First-principles data

formula  space group  case  theory  calculated energy band gap [eV]  measured
monoclinic PTeSe$_3$  P2$_1$/m, #11  pressure: 6 GPa  r2SCAN  0.00  -
rhombohedral V$_2$Ta$_3$Mo$_2$C$_7$  R3m, #160  -  r2SCAN  0.00  -
Ti2VAu  P42/mmc  -  HSE06  0.00  -
CoAl7  Fm-3m  -  TASK  0.00  -
tetragonal Sr$_2$Pt$_4$Si$_3$  I$\bar{4}$m2, #119  -1% (100) biaxial strain  r2SCAN  0.00  -
trigonal NbPtSTe$_3$  P3m1, #156  -  HISS  0.00  -
SrNbNO2  Ima2  -  PBEsol  1.30  SrNbNO2 (phase not stated): band gap 1.8 eV
orthorhombic TiNiAl$_4$  I2$_1$2$_1$2$_1$, #24  -  HSE06  0.00  -
SiGeC2  P3m1  -  AM05  1.62  -
trigonal Al$_6$Te$_2$Se$_3$S  P3m1, #156  +2% (0001) biaxial strain  HSE06+D3  1.74  -
HfSn5N8  R-3m  -  PBE0  2.50  -
tetragonal Ti$_5$Pd  P4/mmm, #123  uniaxial [001] strain of +1.6%  LAK  0.00  -
GaAlTe2  I4/mcm  on the lattice of GaAlSe2  LAK  0.25  -
rhombohedral SnIrF$_6$  R$\bar{3}$, #148  at the lattice parameters of PbIrF$_6$  PBEsol  0.00  -
trigonal Pb$_2$Sb$_2$S$_3$Po$_2$  P$\bar{3}$m1, #164  -  HISS  0.49  -
hexagonal CaPdO$_3$  P6$_3$/mmc, #194  -  DD-r²SCANH  3.33  -
K2FeO2F4  C2/m  -  HSE06  2.70  -
zinc-blende CuCl  F-43m  -  r²SCAN+rVV10  0.93  band gap 3.3 eV (approximate)
rhombohedral Cd$_5$Hg$_2$Te$_7$  R3m, #160  -1.5% (0001) biaxial strain  r2SCAN  0.45  -
rhombohedral In$_2$Al$_5$P$_3$Bi$_4$  R3m, #160  -  PBEsol  0.00  -
orthorhombic PbHg$_3$S$_2$Se$_2$  Fmm2, #42  -  HSE06  1.44  -
rhombohedral Sn$_4$HgSe$_2$Te$_3$  R3m, #160  -  MS1  0.00  -
Ti2WHf3  P4/mmm  -  PBEsol+SOC  0.00  -
tetragonal digallium pentatelluride  I4/m, #87  uniaxial [100] strain of +2%  HSE06  1.66  Ga2Te5 (I4/m): smallest direct gap 1.36 eV (film, optical absorption corrected for scattering)